artroeite (H2PbAlO2F3)
functional: PBE
lattice constant a: 5.048 Å
lattice constant b: 6.473 Å
lattice constant c: 6.936 Å
density: 5.197 g/cm³
mean distance to the nearest neighbour: 1.491 Å
shortest distance from O to its first shell of neighbours: 0.982 Å
experiment: a = 6.27, b = 6.821, c = 5.057 Å (X-ray diffraction, on the paper's own axes), density 5.36 g/cm³ (artroeite, single crystal, specific gravity)

CuSn3O4 (P4mm)
functional: rev-vdW-DF2
lattice constant a: 3.845 Å
lattice constant c: 9.064 Å
density: 5.995 g/cm³
mean distance to the nearest neighbour: 2.136 Å
shortest distance from Cu to its first shell of neighbours: 1.955 Å
longest distance from Cu to its first shell of neighbours: 1.955 Å

TaNbO5 (Pmm2)
functional: PBE
lattice constant a: 3.849 Å
lattice constant b: 7.392 Å
lattice constant c: 6.246 Å
density: 6.613 g/cm³
mean distance to the nearest neighbour: 1.931 Å
shortest distance from O to its first shell of neighbours: 1.882 Å

Sn2CSi5 (Cmm2), -0.75% uniaxial strain along [010]
functional: r2SCAN
lattice constant a: 7.619 Å
lattice constant b: 7.705 Å
lattice constant c: 5.530 Å
density: 3.988 g/cm³
mean distance to the nearest neighbour: 2.211 Å
shortest distance from Sn to its first shell of neighbours: 2.294 Å

Ba2CoCuO6 (P-3m1)
functional: PBEsol
remark: doubtful
lattice constant a: 5.621 Å
lattice constant c: 4.822 Å
density: 6.207 g/cm³
mean distance to the nearest neighbour: 2.062 Å
shortest distance from Co to its first shell of neighbours: 1.867 Å
longest distance from Co to its first shell of neighbours: 1.867 Å

Fe12Pt3Pd (I4/mmm), +2% uniaxial deformation along [001]
functional: PBEsol
lattice constant a: 5.137 Å
lattice constant c: 15.03 Å
density: 11.40 g/cm³
mean distance to the nearest neighbour: 2.568 Å
shortest distance from Fe to its first shell of neighbours: 2.568 Å
longest distance from Fe to its first shell of neighbours: 2.620 Å

W2Mo2S7Se (Pm), -0.8% isotropic strain within the (001) plane
functional: r²SCAN+D3(BJ)
lattice constant a: 5.472 Å
lattice constant b: 3.160 Å
lattice constant c: 12.50 Å
density: 6.629 g/cm³
mean distance to the nearest neighbour: 2.405 Å
shortest distance from S to its first shell of neighbours: 2.390 Å

Al2SSe2 (P3m1), at 3 GPa
functional: PBE+D3(BJ)
lattice constant a: 3.551 Å
density: 4.250 g/cm³
mean distance to the nearest neighbour: 2.429 Å
mean distance from the Al site to its first shell of neighbours: 2.472 Å

InNO4 (P3221), -2% uniaxial deformation along [11-20]
functional: PBE
lattice constant a: 4.429 Å
lattice constant c: 11.09 Å
density: 5.165 g/cm³
mean distance to the nearest neighbour: 1.519 Å
shortest distance from N to its first shell of neighbours: 1.376 Å
longest distance from N to its first shell of neighbours: 1.396 Å

VNbSe4 (P-6m2), -0.8% isotropic strain within the (0001) plane
functional: PBE+D3(BJ)
lattice constant a: 3.337 Å
lattice constant c: 12.42 Å
density: 6.375 g/cm³
mean distance to the nearest neighbour: 2.534 Å
shortest distance from Nb to its first shell of neighbours: 2.576 Å
longest distance from Nb to its first shell of neighbours: 2.576 Å

Ga4SeS3 (P3m1), -1.6% isotropic strain within the (0001) plane
functional: PBE+D3(BJ)
lattice constant a: 3.576 Å
lattice constant c: 15.66 Å
density: 4.347 g/cm³
mean distance to the nearest neighbour: 2.359 Å
shortest distance from Ga to its first shell of neighbours: 2.336 Å
longest distance from Ga to its first shell of neighbours: 2.446 Å

GaVC2 (P3m1), +3% uniaxial deformation along [0001]
functional: PBEsol
lattice constant a: 3.353 Å
lattice constant c: 9.624 Å
density: 5.129 g/cm³
mean distance to the nearest neighbour: 1.932 Å
shortest distance from Ga to its first shell of neighbours: 1.978 Å
longest distance from Ga to its first shell of neighbours: 2.074 Å